Computed values

SCAN+rVV10 run on Ca6In2O (Fm-3m), +2% biaxial strain in the (110) plane finished: calculated band gap = 0.00 eV
AM05 run on LiBrF6 (R-3m) finished: calculated band gap = 3.11 eV
HSE06@PBE run on PbP2O6 (P-31m), at 7.5 GPa finished: calculated band gap = 4.78 eV
BEEF-vdW run on ScCuS2 (No. 122) finished: calculated band gap = 1.25 eV [expt.: ScCuS2 (P3m1): band gap 2.05 eV (powder, diffuse reflection spectroscopy)]
HSE06 hybrid DFT run on In2Ni2Co2CdMg (No. 115), at 4 GPa finished: calculated band gap = 0.00 eV
r2SCAN meta-GGA run on Ir2AgPt3Ni2Al8 (Amm2) finished: calculated band gap = 0.00 eV
PBEsol0 run on Zn2MgK3Sb3O12 (No. 5) finished: calculated band gap = 4.63 eV
DFT-LDA run on cubic GaMn3 (No. 225), at 6 GPa finished: calculated band gap = 0.00 eV [expt.: GaMn3 (tetragonal DO22, I4/mmm) at ambient pressure: band gap 0 eV (a metal, no gap)]
DFT (PBEsol) run on Cs2NaMnH6 (P-3m1), -1.5% biaxial strain in the (0001) plane (remark: doubtful: the gap is so narrow that the bands may be crossed or inverted) finished: calculated band gap = 0.05 eV
HSE06 hybrid DFT run on Ni2RuW5 (No. 115) finished: calculated band gap = 0.00 eV
LAK run on TaC (P-62m), -3% biaxial strain in the (10-10) plane, other dimensions held finished: calculated band gap = 0.00 eV
DFT-LDA run on Ga4MgLa (No. 191) finished: calculated band gap = 0.00 eV